We ran r²SCAN on indium gallium phosphide (InGaP2) (R-3m) (remark: doubtful) and found that its mean Fermi velocity is 6.837 10⁵ m/s. When hafnium nitride (P63/mmc) (starting prototype: NiAs) is calculated with r²SCAN (remark: doubtful), the mean Fermi velocity is 5.805 10⁵ m/s. Experimentally, Co2FeSi (Fm-3m) has an ordered moment of 2.6 μB (L2_1 full Heusler, for Fe, 300 K, XMCD at L2). When L21 Co2FeSi is calculated with WC, the mean Fermi velocity is 2.551 10⁵ m/s and the largest spin moment on one atom is 2.691 μB. We ran GGA-PBE on sulfur (Pm-3m) (remark: doubtful) and found that its mean Fermi velocity is 15.11 10⁵ m/s. When NiCu (P-6m2) is calculated with PBE+SOC, the mean Fermi velocity is 3.530 10⁵ m/s. We ran DFT-LDA on Zr2AsO (R-3m) (at 7.5 GPa) and found that its mean Fermi velocity is 4.818 10⁵ m/s. We ran DFT-LDA on α′-Ag3In (Pm-3m) (at 15 GPa) and found that its mean Fermi velocity is 13.12 10⁵ m/s. We ran DFT-LDA on L12 Au3Ni (Pm-3m) and found that its mean Fermi velocity is 5.268 10⁵ m/s. We ran vdW-DF-C09 on MnCoAlSi (F-43m) (+0.75% uniaxial strain along [111]) and found that its mean Fermi velocity is 3.062 10⁵ m/s, its energy relative to the unstrained cell is 0.698 meV/atom and its uniaxial stress, positive in tension is 2.447 GPa. We ran DFT-LDA on Ni2SeS (P-6m2) (+5.4% shear deformation between [1-100] and [0001]) and found that its mean Fermi velocity is 3.901 10⁵ m/s, its energy relative to the unstrained cell is 0.461 meV/atom and its shear stress is 0.240 GPa. We ran r2SCAN+rVV10 on zirconium monobromide (R-3m) (+2.4% (0001) biaxial strain, out-of-plane dimension fixed) and found that its mean Fermi velocity is 1.613 10⁵ m/s. We ran GGA-PBE on gallium carbide (GaC) (P63/mmc) (remark: doubtful) and found that its mean Fermi velocity is 7.142 10⁵ m/s. We ran SCAN on Eu2STe (R-3m) and found that its mean Fermi velocity is 1.640 10⁵ m/s and its largest spin moment on one atom is 6.632 μB. When the La-Ag-Al compound La2AgAl (P4/mmm) (at 6 GPa) is calculated with r²SCAN, the mean Fermi velocity is 3.913 10⁵ m/s. We ran GGA-PBE on the Fe-Co-Mn-Ni compound FeCoMnNi (P4mm) (remark: doubtful) and found that its mean Fermi velocity is 2.397 10⁵ m/s. Experiment gives MnTe (NiAs type, P63/mmc) at ambient pressure an ordered moment of 5 μB (for Mn). When zinc-blende manganese telluride (at 3 GPa) is calculated with GGA-PBE, the mean Fermi velocity is 2.169 10⁵ m/s, the spin polarisation near the Fermi level is -44.09 % and the largest spin moment on one atom is 4.285 μB. When selenium (Pbam) is calculated with revPBE+D3(BJ) (remark: doubtful), the mean Fermi velocity is 11.74 10⁵ m/s. When MnFeSe2 (P-3m1) (-2.4% uniaxial strain along [0001], other dimensions held) is calculated with GGA-PBE, the mean Fermi velocity is 3.110 10⁵ m/s, the largest spin moment on one atom is 3.630 μB, the energy relative to the unstrained cell is 4.880 meV/atom and the uniaxial stress, positive in tension is -3.761 GPa. We ran GGA-PBEsol on manganese mercury telluride (MnHgTe2) (P-4m2) (remark: not the ground state) and found that its mean Fermi velocity is 3.239 10⁵ m/s and its largest spin moment on one atom is 4.191 μB. When Nb2CN (P3m1) (uniaxial strain ε = -3% along [1-100]) is calculated with r²SCAN (remark: doubtful), the mean Fermi velocity is 3.542 10⁵ m/s. When MnFePtNi (P4mm) is calculated with GGA-PBEsol, the mean Fermi velocity is 3.546 10⁵ m/s, the largest spin moment on one atom is 3.305 μB, the shear modulus (Hill average) is 91.67 GPa, the Young's modulus (Hill average) is 238.1 GPa, the elastic constant C11 is 348.0 GPa and the elastic constant C12 is 69.67 GPa. When gallium antimonide (P4/mmm) is calculated with GGA-PBEsol (remark: doubtful), the mean Fermi velocity is 8.490 10⁵ m/s. When CdSb (P4/mmm) is calculated with SCAN (remark: doubtful), the mean Fermi velocity is 10.40 10⁵ m/s. We ran revTPSS on niobium vanadium phosphide (NbVP2) (Imm2) and found that its mean Fermi velocity is 2.548 10⁵ m/s. We ran revTPSS on Pd2GeSi (P4/mmm) (at 8 GPa) (remark: doubtful) and found that its mean Fermi velocity is 7.816 10⁵ m/s. When W2MnFe (P4/mmm) (on the lattice of V2MnFe) is calculated with LAK (remark: doubtful), the mean Fermi velocity is 3.811 10⁵ m/s. We ran DFT-LDA on D022 VAl3 (I4/mmm) and found that its mean Fermi velocity is 2.118 10⁵ m/s, its shear modulus (Hill average) is 111.1 GPa, its Young's modulus (Hill average) is 260.8 GPa, its elastic constant C11 is 245.4 GPa, its elastic constant C12 is 103.4 GPa and its elastic constant C13 is 52.14 GPa. When the Tl-Al-Bi compound TlAlBi2 (P4/mmm) is calculated with SCAN (remark: doubtful), the mean Fermi velocity is 6.509 10⁵ m/s. We ran GGA-PBE on Pt2SbAs (P-6m2) (biaxial ε∥ = +2%, (0001) plane) and found that its mean Fermi velocity is 7.337 10⁵ m/s. When sodium antimonide (NaSb) (P63/mmc) (initial structure: wurtzite) is calculated with PBEsol+D3(BJ) (remark: doubtful), the mean Fermi velocity is 3.320 10⁵ m/s. When zirconium nitride (P63/mmc) is calculated with DFT-LDA (remark: doubtful), the mean Fermi velocity is 4.740 10⁵ m/s. In experiments on Ag (Fm-3m), the plasma energy is 9.2 eV (Drude fit with constant interband permittivity). We ran GGA-PBE on Ag (Fm-3m) and found that its mean Fermi velocity is 14.23 10⁵ m/s, its Drude plasma energy (mean over directions) is 9.245 eV and its resistivity times mean free path, ρλ (mean over directions) is 8.316 10⁻¹⁶ Ω m².